1. 2H-SiC (P63mc), +2.4% uniaxial strain along [0001], other dimensions held: revPBE theoretical direct gap Eg,dir 4.071 eV; vs experiment: unstrained SiC (cubic, F-43m): smallest direct gap 6.0 eV (300 K)
2. zinc-blende InP (F-43m, no. 216): GW (G0W0 from LDA) theoretical direct gap Eg,dir 1.236 eV; vs experiment: band gap 1.34 eV (zincblende, 300 K, direct)
3. greenockite (CdS): GW (G0W0 from PBE) theoretical direct gap Eg,dir 2.039 eV; vs experiment: band gap 2.42 eV (hexagonal)
4. Al1 Ca1 H1 Si1 (P3m1, no. 156), constrained to the SrAlSiH lattice: HSE06@PBE theoretical direct gap Eg,dir 1.654 eV
5. antifluorite K2S, at p = 8 GPa: PBE theoretical direct gap Eg,dir 3.485 eV
6. wurtzite ZnO (P63mc), +1% uniaxial strain along [0001]: HSE06@PBE theoretical direct gap Eg,dir 2.547 eV; vs experiment: unstrained ZnO (P63mc): band gap 3.37 eV (300 K)
7. Al3 B1 N2 P2 (P-4m2, no. 115), under uniaxial strain of +0.8% in the [001] direction: HSE06 theoretical direct gap Eg,dir 1.219 eV
8. Al1 Ga2 N3 (P3m1, no. 156): PBE theoretical direct gap Eg,dir 2.153 eV; vs experiment: Al1 Ga2 N3 (alloy, P63mc): band gap 4.09 eV (film, photoluminescence peak)
9. LiZnP (F-43m), -0.5% uniaxial strain along [001]: PBE0 theoretical direct gap Eg,dir 3.122 eV
10. B3 BeSe: GW (G0W0 from PBEsol) theoretical direct gap Eg,dir 5.796 eV; vs experiment: smallest direct gap 5.5 eV (zincblende, direct gap at zone centre)
11. zinc-blende GaP, -2% (111) biaxial strain: PBEsol theoretical direct gap Eg,dir 1.912 eV; vs experiment: unstrained GaP (F-43m): smallest direct gap 2.76 eV (300 K)
12. ordered Ga0.5Al0.5Sb (P-4m2, no. 115): rSCAN theoretical direct gap Eg,dir 0.841 eV
13. zinc-blende AlP (F-43m, no. 216), +2% (001) biaxial strain: GW (G0W0 from PBE) theoretical direct gap Eg,dir 3.835 eV; vs experiment: unstrained AlP (zincblende, F-43m): smallest direct gap 3.62 eV (300 K, excitonic gap, photoluminescence)
14. B2NP (P-4m2): HSE03 theoretical direct gap Eg,dir 1.062 eV
15. Hg1 O2 Rb2 (I4/mmm, no. 139): PBE theoretical direct gap Eg,dir 2.077 eV
16. rock-salt MgS, under uniaxial strain of +3% in the [110] direction: r²SCAN theoretical direct gap Eg,dir 4.309 eV